Calculated properties

orthorhombic ordered Cd₀.₇₅Zn₀.₂₅Te (Pmc2₁, orthorhombic), (010) surface, 15.6-Å-thick slab
functional: r2SCAN+rVV10
electron affinity (EA): 3.81 eV

triclinic La₆Ge₂AsTe₃ (P1̄, triclinic), neutral v_Te center (site 2 of 2), simulation box of 36 atoms
functional: PBEsol
electronic DOS in a window of about ±0.4 eV centered on the Fermi energy: 0.404 states/eV per atom

rhombohedral CuCo (R3̄m, rhombohedral), (101̄1) surface, 4.3-Å-thick slab
functional: HSE06
computed VBM–CBM gap: 0.00 eV

tetragonal InPt₄ (I4/m, tetragonal), (100) surface, 9.4-Å-thick slab
functional: r2SCAN
electronic DOS in a window of about ±0.2 eV centered on the Fermi energy: 0.779 states/eV per atom

YScSe2 (P-3m1)
functional: TM
electronic DOS in a window of about ±0.4 eV centered on the Fermi energy: 0.635 states/eV per atom

orthorhombic PbMgCs₂ (Cmcm, orthorhombic), neutral Heᵢ center, 32-atom supercell, elemental reference states
functional: PET-OMat-S+D3(BJ) (machine-learned potential)
E_f: 0.06 eV

tetragonal NiMgP (P4/nmm, tetragonal), (100) surface, 9.4-Å-thick slab
functional: PBEsol+DMFT
maximum PM-phase persistent d-shell moment: 0.105 μ_B
largest instantaneous d-shell magnetic moment: 0.959 μ_B
quasiparticle mass renormalization: 1.240

tetragonal BiSO (I4/mmm, tetragonal), (100) surface, 5.9-Å-thick slab
functional: MACE-MPA-0 (machine-learned potential)
surface energy: 0.55 J m-2

monoclinic B₈P₂As₂Bi₃Sb (Pm, monoclinic)
functional: revTPSS
remark: doubtful: it includes the strain energy of another functional's geometry
enthalpy of formation: 0.45 eV atom⁻¹

trigonal Ni₆Pt₃Co₅ (P3m1, trigonal), Al_Ni center (site 5 of 6), Al doping level: 16.7%
functional: PBEsol
electronic DOS in a window of about ±0.4 eV centered on the Fermi energy: 1.246 states/eV per atom
spin polarisation of the electronic states near the Fermi level: -59.70 %
net spin magnetization integrated over the cell: 11.77 μ_B
largest on-site spin moment: 1.844 μ_B

trigonal manganese(II) antimonate (P3̄1m, trigonal), (112̄0) surface, 10.4-Å-thick slab
functional: HSE12s
ionization potential (IP): 7.79 eV

orthorhombic GaAu₂Ba₅ (Fmmm, orthorhombic)
functional: PBEsol
unit-cell parameter a: 12.30 angstrom
unit-cell edge length b: 12.30 angstrom
lattice parameter c: 15.45 angstrom

monoclinic silver dithionate (C2/m, monoclinic)
functional: SevenNet-l3i5+D3(BJ) (machine-learned potential)
enthalpy of formation: -0.79 eV atom⁻¹

Cs2TaClBr5 (I4mm), I substituting for Cl, 1 in 4
functional: r2SCAN+D3(BJ)-ATM
electronic DOS in a window of about ±0.4 eV centered on the Fermi energy: 0.778 states/eV per atom

trigonal AlFeCu₂O₄ (P3̄m1, trigonal)
functional: HSE06
computed VBM–CBM gap: 1.58 eV

PdF4, (100) film, about 12 Å thick
functional: r2SCAN
ionization potential (IP): 9.04 eV

TlI-type thallous bromide, 2D sheet, 4 monolayers
functional: HSE06
computed E_g (direct): 2.938 eV
experiment: bulk TlBr (Pm-3m): smallest direct gap 3.05 eV (optical)

rhombohedral perovskite lanthanum gallium oxide, Sc_Ga center, 1 out of 6
functional: DD-r2SCANH
computed widest gap in the density of states around E_F: 6.462 eV
computed gap between the highest occupied and lowest unoccupied levels: 6.462 eV
experiment: undoped LaGaO3 (orthorhombic perovskite, Pnma): band gap 4.4 eV

Al2PAs (P3m1), neutral As vacancy (site 4 of 4), 64-atom cell, from the pure elements
functional: LDA
remark: doubtful: it includes the strain energy of another functional's geometry
E_f: 4.05 eV

Zn8BS9 (R3m), far pair
functional: r2SCAN
unit-cell parameter a: 11.34 angstrom
lattice parameter c: 18.22 angstrom
shortest B–B distance: 6.033 angstrom

ScAuAg (P4/nmm), (100) surface, 3.5 Å film
functional: HSE06
work function: 4.00 eV

SrPtAuAl5 (Imm2), (100) surface, 4.1 Å film
functional: PBEsol
surface energy: 1.26 J m-2

tetragonal Pt₆CrHf (P4/mmm, tetragonal), Zr_Hf center, 1 out of 4
functional: LDA
electronic DOS in a window of about ±0.4 eV centered on the Fermi energy: 0.870 states/eV per atom
spin polarisation of the electronic states near the Fermi level: 55.82 %
net spin magnetization integrated over the cell: 11.26 μ_B
largest on-site spin moment: 2.774 μ_B

tetragonal aluminium monoxycarbide (I4̄2d, tetragonal), (110) surface, 7.8-Å-thick slab
functional: LAK
electron affinity (EA): 3.53 eV